DFT results

When rock-salt PbSe (Fm-3m) is calculated with r2SCAN+D3, the elastic constant C33 is 137 GPa, the elastic constant C44 is 18.2 GPa and the elastic constant C66 is 18.2 GPa. In the lab, it shows a C44 of 15.53 GPa (cubic, single crystal, 298 K).
We ran OFR2 on C11b CuHf2 and found that its lattice constant a is 3.142 Å and its lattice constant c is 11.038 Å. Experiment gives it a = 3.164, c = 11.153 Å (C11b).
When α-NbO2 (I41/a) is calculated with r2SCAN+rVV10, the static dielectric constant is 31.8. Measurements on it find a static permittivity of 28 (low-temperature phase (distorted rutile), in the basal plane, 298 K, IR reflectance oscillator fit).
We ran HSE on PbHfO3 (Pbam) and found that its isotropic shear modulus is 77.5 GPa, its isotropic Young's modulus is 193 GPa, its isotropic Poisson's ratio is 0.247, its elastic constant C11 is 189 GPa, its elastic constant C12 is 78.6 GPa and its elastic constant C13 is 59.0 GPa.
We ran HLE17 on columbite-type Nb2CaO6 (using the r²SCAN-relaxed structure) and found that its computed least direct gap is 3.88 eV.
When thenardite-type Cd2SiO4 is calculated with BEEF-vdW, the bulk modulus is 106 GPa. Experimentally, it has a bulk modulus of 119.5 GPa (thenardite structure, high-pressure structure refinement).
We ran r2SCANh on rutile GeO2 (P42/mnm) and found that its volume is 9.2 Å³/atom. In experiments on it, the volume is 9.26 Å³/atom (diffraction).
When anglesite (PbSO4) (Pnma) is calculated with optB88-vdW, the volume is 13.4 Å³/atom.
When Nb5Si3 (I4/mcm) is calculated with r2SCANh, the lattice constant a is 6.564 Å and the lattice constant c is 11.879 Å. In experiments on Nb5Si3 (I4/mcm), a = 6.57, c = 11.884 Å (α, tetragonal, Cr5B3 type).
When Sn2P2S6 (Pc) is calculated with B3LYP (remark: it relaxed far from the starting structure), the volume is 45.4 Å³/atom. As measured, it has a volume of 22.86 Å³/atom (diffraction).
When orthorhombic Cr7C3 is calculated with GGA-PBE, the magnetic moment is 0.00 μB/atom.
When orthorhombic ZnSb is calculated with r²SCAN, the cohesive energy is 2.08 eV per atom.
When antifluorite Li2S is calculated with optB88-vdW, the lattice constant a is 5.686 Å. In experiments on it, a = 5.708 Å (antifluorite).
We ran HSE on In2Li2GeS6 (Cc) and found that its formation energy is -0.88 eV/atom.
We ran optB88-vdW on ZnTe (F-43m) (remark: without LO-TO splitting) and found that its highest zone-center phonon is 170 cm-1. In the lab, it shows a highest zone-centre phonon of 177 cm⁻¹ (zinc blende, single crystal, 300 K, off-resonance Raman).
We ran B3LYP on rock-salt RbI (Fm-3m) and found that its electronic permittivity is 2.52. When it is measured, the electronic permittivity is 2.59 (rocksalt, long-wavelength electronic).
When orthorhombic CrAg2O4 is calculated with rVV10, the formation energy is -1.23 eV/atom. Experimentally, CrAg2O4 (Pnma) has a formation enthalpy of -732 kJ/mol, or -1.08 eV/atom (298 K).
We ran LAK on Ta4AlC3 (P63/mmc) and found that its lattice constant a is 3.141 Å and its lattice constant c is 24.324 Å. As measured, it has a = 3.11, c = 24.1 Å (α, 413 MAX phase).
We ran HSE06+D3 on mullite-type Fe4Bi2O9 (remark: D3 may have made this false; in its own antiferromagnetic order) and found that its magnetic moment is 0.00 μB/atom.
We ran SCAN on SrGeO3 (Pm-3m) and found that its volume is 11.0 Å³/atom. Experimentally, SrGeO3 (C2/c) has a volume of 15.91 Å³/atom (293 K, diffraction).
We ran CAM-B3LYP on Hg3Bi2S2Cl8 (C2/m) (r2SCAN+rVV10 optimized structure) and found that its computed least direct gap is 6.87 eV. Experimentally, it has a band gap of 3.26 eV (optical measurement).
When Y2Mo4O15 (P21/c) is calculated with B3LYP, the computed band gap is 5.17 eV. Experiment gives it a band gap of 3.5 eV (monoclinic, powder, UV-vis diffuse reflectance).
When C11b MoSi2 is calculated with rev-vdW-DF2, the isotropic shear modulus is 181 GPa, the isotropic Young's modulus is 419 GPa, the isotropic Poisson's ratio is 0.160, the elastic constant C11 is 396 GPa, the elastic constant C12 is 111 GPa and the elastic constant C13 is 87.6 GPa. In experiments on MoSi2 (I4/mmm), the shear modulus is 191 GPa, the Young's modulus is 407 GPa (ceramic, sintered), the Poisson's ratio is 0.15 (single crystal, ultrasonic pulse echo at room temperature), the C11 is 410 GPa (C11b, single crystal, 0 K values), the C12 is 115 GPa (C11b, single crystal, 0 K values) and the C13 is 83.8 GPa.
When YFe3 (R-3m) is calculated with revPBE+D3, the lattice constant a is 5.016 Å and the lattice constant c is 23.999 Å. In the lab, YFe3 (R-3m) shows a = 5.133, c = 24.6 Å (PuNi3 type).
When NaCl-type NaBr is calculated with r2SCAN+D3, the elastic constant C33 is 54.0 GPa, the elastic constant C44 is 11.1 GPa and the elastic constant C66 is 11.1 GPa. As measured, it has a C44 of 10.15 GPa (NaCl type, single crystal, 298 K, adiabatic).
When Cd4As2I3 (Pa-3) is calculated with vdW-DF-cx, the computed least direct gap is 1.41 eV.
When CsDyCdSe3 (Cmcm) is calculated with optB88-vdW, the lattice constant a is 4.267 Å, the lattice constant b is 15.888 Å and the lattice constant c is 11.116 Å. In the lab, it shows a = 4.242, b = 15.827, c = 11.083 Å (153 K, diffraction, on the paper's own axes).
When Pd2In3 (P-3m1) is calculated with r²SCAN, the volume is 20.1 Å³/atom.
When rhombohedral Sb (R-3m) is calculated with MS2, the lattice constant a is 4.338 Å and the lattice constant c is 11.025 Å. Experiment gives Sb (R-3m) a = 4.31, c = 11.279 Å (arsenic structure, 299 K, X-ray diffraction).
When ZrLi2F6 (P-31m) is calculated with HSE, the computed least direct gap is 9.23 eV.
When monoclinic Sn5Cu6 is calculated with r2SCANh, the elastic constant C33 is 157 GPa, the elastic constant C44 is 45.7 GPa and the elastic constant C66 is 47.7 GPa.
When γ-CuBr (F-43m) is calculated with MS2 (remark: without LO-TO splitting), the highest zone-center phonon is 131 cm-1. Experiment gives it a highest zone-centre phonon of 135 cm⁻¹ (77 K, inelastic neutron scattering).